Computed values

Within DFT (PBEsol), the PdNi₂Al₃(110) surface (P4/mmm, tetragonal) (10.3 Å thick film) is found to have a work function φ of 4.85 eV.
the ZrNi₅Al₄(110) surface (P4/mmm, tetragonal) (4.1 Å thick film) was studied in r²SCAN+rVV10, where its work function φ equals 4.50 eV.
Within DFT-LDA, the TiRuRhIn(110) surface (F4̄3m, cubic) (8.8 Å thick film) is found to have a work function φ of 4.69 eV.
Within DFT (PBEsol), the ordered Cd₀.₈Hg₀.₂O(001) surface (I4/m, tetragonal) (7.1 Å thick film) (remark: doubtful) is found to have a work function φ of 5.01 eV.
Within DFT-LDA, a Si dopant on an As site in a sheet of GeAsSe (substituted fraction x = 1/12) is found to have a work function φ of 5.05 eV.
Within HISS+SOC, the Ta₂RuPt(100) surface (I4/mmm, tetragonal) (6.1 Å thick film) is found to have a work function φ of 4.75 eV.
Within r²SCAN+D3(BJ), the PdAg₃(101̄0) surface (P6₃/mmc, hexagonal) (9.8 Å thick film) is found to have a work function φ of 4.49 eV.
Within DFT (PBEsol), a (001)-oriented film of SrMgZn (about 8 Å thick, orientation given in the ordered crystal's axes, with calcium in place of the outermost strontium) (remark: doubtful) is found to have a work function φ of 2.57 eV.
Within BEEF-vdW, the Cu₄As(100) surface (I4/m, tetragonal) (8.7 Å thick film) is found to have a work function φ of 4.57 eV.
the WTi₃Mo₂C₆(100) surface (C2/m, monoclinic) (13.7 Å thick film) was studied in DFT (PBEsol), where its work function φ equals 4.19 eV.
the AuPd₂InSn₂(112̄0) surface (P3̄m1, trigonal) (4.6 Å thick film) was studied in HSE06 hybrid DFT, where its work function φ equals 4.56 eV.
Within HSE06 hybrid DFT, the TaNb₂O₆(001) surface (P4₂/mnm, tetragonal) (4.4 Å thick film) is found to have a work function φ of 2.79 eV.
Within HSE06 hybrid DFT, the MgSc₅N₆(010) surface (C2/m, monoclinic) (4.7 Å thick film) is found to have a work function φ of 3.95 eV.
A (100)-oriented film of BaAu₃Ge (about 12 Å thick, orientation given in the ordered crystal's axes, with silver in place of the outermost gold) was studied in r2SCAN meta-GGA, where its work function φ equals 3.56 eV.
the MgTaIr₂(110) surface (P4/mmm, tetragonal) (8.5 Å thick film) was studied in vdW-DF3-opt1, where its work function φ equals 4.80 eV.
Experimentally, FeSi2 (Cmce) has a work function of 4.7 eV (film, ultraviolet photoelectron spectroscopy). the tetragonal FeSi₂(101) surface (4.8 Å thick film) was studied in DFT (PBEsol), where its work function φ equals 4.56 eV.
Within HISS, the HfZrC(112̄0) surface (P3m1, trigonal) (6.5 Å thick film) is found to have a work function φ of 3.23 eV.
the LaZrNi₂Ge₂(112̄0) surface (P3̄m1, trigonal) (4.2 Å thick film) was studied in r²SCAN+rVV10, where its work function φ equals 3.66 eV.
Within HSE03, the SrAl(112̄0) surface (R3̄m, rhombohedral) (8.9 Å thick film) is found to have a work function φ of 3.18 eV.
Within DFT (PBEsol), the (110) surface of Zr5In3 (Fmmm) (7.6 Å film) is found to have a work function φ of 4.22 eV.
Within HSE06 hybrid DFT, the LaZnAsN(112̄0) surface (P6₃mc, hexagonal) (10.0 Å thick film) is found to have a work function φ of 4.32 eV.
Within HSEsol, the NiAg₂Cu₄(112̄0) surface (R3m, rhombohedral) (6.6 Å thick film) (remark: doubtful) is found to have a work function φ of 4.22 eV.
Within r2SCAN meta-GGA, a (110)-oriented film of Sr₃Zn₂Sn₄ (roughly 9 angstroms thick, using the ordered phase's crystallographic axes) is found to have a work function φ of 3.24 eV.
the CoPd₃(100) surface (I4/mmm, tetragonal) (3.8 Å thick film) was studied in PBEsol+SOC, where its work function φ equals 4.95 eV.